Computed values

ScPdCuNi3 [R3m] by PET-OMat-S (machine-learned potential) → ΔE_f -0.37 eV atom⁻¹
Mg2SiGeO6 [C2/m] by PBEsol → ΔE_f -2.44 eV atom⁻¹
orthorhombic ordered Mo₀.₂₅W₀.₇₅Pt [Fmm2] by RPA@r2SCAN → ΔE_f -0.29 eV atom⁻¹
tetragonal Ca₂ZnN₂ [I4/mmm] by LDA → ΔE_f -1.00 eV atom⁻¹ [measured: formation enthalpy -378.9 kJ/mol, or -0.7854 eV/atom (powder, high-temperature oxide melt drop solution calorimetry)]